Relaxed structures from a DFT study of Re on Sr's site in SrTiO3 (Pm-3m)

They can include metastable forms and reference structures, such as a clean host or a free molecule. Learned potentials proposed many of the starting structures, and made any amorphous part.

A periodic cell (O36ReSr11Ti12, charge +1), relaxed in DD-RSH-CAM with forces of up to 0.11 eV/Å left:
60
Lattice="3.9067 7.8133 3.9067 3.9067 3.9067 -7.8133 -3.9067 7.8133 -3.9067" pbc="T T T"
Ti 1.877 9.779 -9.814
Ti 1.925 13.561 -9.778
O 0.084 9.659 -9.544
O 1.698 13.633 -7.892
Sr 3.845 15.706 -7.86
O 2.139 9.728 -7.783
Sr -0.045 11.653 -7.79
Sr 3.859 11.688 -7.849
O 3.904 5.635 -6.325
O 3.925 13.733 -6.098
O 0.052 9.754 -5.996
O 1.946 15.669 -6.008
Ti 1.896 5.853 -5.892
O -1.822 7.787 -5.901
Ti 1.908 9.723 -5.915
Ti 5.805 9.748 -5.887
O 1.985 11.74 -5.887
Ti 1.873 13.637 -5.876
O 2.103 3.881 -5.822
O 0.056 5.787 -5.784
O 2.039 7.804 -5.811
O 5.814 7.86 -5.758
Ti -2.029 9.69 -5.708
O 3.958 9.812 -5.66
O 5.894 11.787 -5.669
O 0.007 13.65 -5.738
O 2.078 13.709 -3.983
O 5.684 13.804 -3.957
O 2.114 5.834 -3.906
Sr -0.024 7.781 -3.922
Sr 3.842 7.812 -3.875
O -1.647 9.795 -3.888
O 1.824 9.778 -3.882
O 6.245 10.173 -3.866
Sr -0.011 11.718 -3.922
Sr 3.73 11.718 -3.93
Sr 3.833 15.618 -3.887
Re 6.801 12.133 -3.798
O 0.065 5.877 -2.056
O 3.967 9.808 -2.141
O 0.05 13.62 -2.127
O -1.812 3.893 -2.019
Ti 1.901 5.851 -2.012
O 1.99 7.813 -1.966
Ti 1.894 9.772 -2.005
O 1.967 11.704 -1.951
O 1.892 3.858 -1.915
O -1.844 7.786 -1.905
Ti 5.795 9.722 -1.877
Ti 1.862 13.704 -1.912
O 0.019 9.77 -1.764
O 0 1.707 -1.488
Sr -0.022 3.921 -0.036
Sr 3.868 7.765 0.036
O 2.195 9.72 0.02
O 5.68 9.734 0.005
Sr 3.87 11.758 -0.049
O 1.919 13.629 -0.008
O 1.851 5.936 0.074
Ti 1.859 9.849 1.831

A periodic cell (O36ReSr11Ti12, charge +2, net moment 1 μB), relaxed in DD-RSH-CAM with forces of up to 0.15 eV/Å left:
60
Lattice="3.9067 7.8133 3.9067 3.9067 3.9067 -7.8133 -3.9067 7.8133 -3.9067" pbc="T T T"
Ti 1.84 9.873 -9.789
O 1.978 15.663 -9.659
O 1.994 11.747 -9.649
O 0.026 9.734 -9.46
Sr 3.835 7.755 -7.868
Sr 3.85 11.731 -7.866
O 2.102 9.743 -7.787
Sr -0.011 11.759 -7.844
O 1.867 13.666 -7.772
Sr 3.873 15.638 -7.845
O -0.048 9.734 -5.96
O 3.988 13.604 -5.995
Ti 2.016 5.826 -5.945
O 3.917 5.938 -5.907
Ti 1.946 9.742 -5.896
Ti -1.927 9.798 -5.895
Ti 1.889 13.656 -5.942
O 2.006 15.658 -5.927
O 1.956 7.852 -5.8
O 1.944 11.71 -5.849
O 1.92 3.946 -5.742
O 3.931 9.788 -5.668
O 0.012 13.645 -5.732
O -0.034 5.905 -5.65
Sr 0.014 11.715 -3.96
Sr 3.963 11.711 -3.969
Sr 3.911 15.629 -3.951
O 2.072 5.859 -3.85
Sr -0.021 7.84 -3.939
Sr 3.844 7.762 -3.911
O 1.827 9.8 -3.87
O 6.358 10.072 -3.935
O 2.13 13.681 -3.886
O -1.736 9.831 -3.823
O 5.666 13.754 -3.84
O -0.043 5.915 -2.158
O 4.011 9.772 -2.179
O -0.002 13.723 -2.133
Ti 1.845 5.882 -2.041
Ti -1.995 9.736 -2.027
Ti 1.912 9.748 -2
Ti 5.896 9.829 -2.012
Ti 2.081 13.595 -2.048
O 1.803 3.848 -1.931
O 1.973 7.811 -1.932
O 1.985 11.745 -1.866
O 1.803 15.597 -1.876
O 0.066 9.78 -1.778
O 0.009 1.573 -1.479
Re 0 15.272 -0.932
Sr 3.931 7.814 -0.143
Sr 3.949 11.715 -0.064
O 1.76 5.818 0.013
O 2.214 9.727 0.04
O 1.457 13.96 -0.034
O 5.674 9.746 0.061
Ti 1.845 5.766 1.837
Ti 1.903 9.805 1.879
O 2.039 11.702 1.882
O 2.114 7.777 2.022
